According to r2SCANh, La3BiO7 (Cmcm) has a calculated band-gap energy of 2.71 eV. At the r²SCAN level, CuGa14AlO24 (P1) shows a volume of 10.4 Å³ per atom. At the HSE level, chalcopyrite silver aluminum telluride shows a N_v*K* for holes (HSE06) of 0.9, a smallest eigenvalue of the HSE06 hole effective mass tensor of 0.36 m₀, a HSE06 hole effective mass along the heaviest direction of 0.64 m₀, a smallest HSE06-calculated vertical energy distance from the hole band to the next band near the VB edge of 0.10 eV, an assured HSE06 complexity factor for holes of 0.9 and an assured hole density-of-states effective mass (HSE06) of 0.47 m₀. At the r²SCAN level, HoPt3 (Pm-3m) shows a ρ of 18.39 g cm⁻³, a formation energy with respect to competing phases of -107 meV/atom and an electronic DOS g(E_F) of 0.72 per eV per atom. Experimentally, GdVO4 (I41/amd) has a volume of 13.86 Å³/atom (293 K, diffraction). According to r²SCAN, GdVO4 (gadolinium vanadate) (I41/amd) has a volume of 13.8 Å³ per atom. According to r²SCAN, ZnNi2O4 (I41/a) has a volume of 9.8 Å³ per atom. According to r²SCAN, Ca2Rh3Al5 (Ibam) has a ρ of 4.83 g cm⁻³, a formation energy with respect to competing phases of 97 meV/atom, a cohesive energy E_c of 4.58 eV atom⁻¹ and an electronic DOS g(E_F) of 0.54 per eV per atom. At the G0W0 with spin-orbit coupling level, ZnHfN2 (Pna21) shows a calculated band-gap energy of 3.70 eV. At the r²SCAN level, the (110) surface of V6CoPd (Pm-3) shows a γ_surf of 2.82 J/m². According to RPBE, the (0001) surface of K3Ag3As2 (R-3m) (remark: relaxed again to a volume 15% larger than its try's) has a ΔE_O (RPBE) of 1.07 eV, a RPBE adsorption energy of CO of -0.19 eV and an O adsorption energy minus CO adsorption energy (RPBE) of 1.25 eV. According to r2SCAN+rVV10, the (110) surface of A15 Mo3Pt has a workfunction of 4.31 eV. At the the study of adsorption in BEEF-vdW (on RPBE's structures) level, the (10-13) surface of Mn2Fe3Al4 (P-3m1) shows a BEEF-vdW ensemble uncertainty in the O adsorption energy of 0.42 eV. According to r²SCAN, Ca3PtZn2 (Pnma) has an average energy of a set of vacancies of 1.03 eV. At the r²SCAN level, ZnMoN2 (P63mc) shows a ρ of 7.49 g cm⁻³, a formation energy with respect to competing phases of 8 meV/atom and a cohesive energy E_c of 4.60 eV atom⁻¹. Experiment gives ZrSi2 (Cmcm) a formation enthalpy of -159 kJ/mol, or -0.551 eV/atom (298 K). According to r²SCAN, ZrSi2 (zirconium disilicide) (P6422) has a formation energy per atom of -0.49 eV atom⁻¹. At the r²SCAN level, TmIrO4 (P2/c) (remark: 4f moments left out) shows a net magnetic moment μ of 0.00 μB per atom.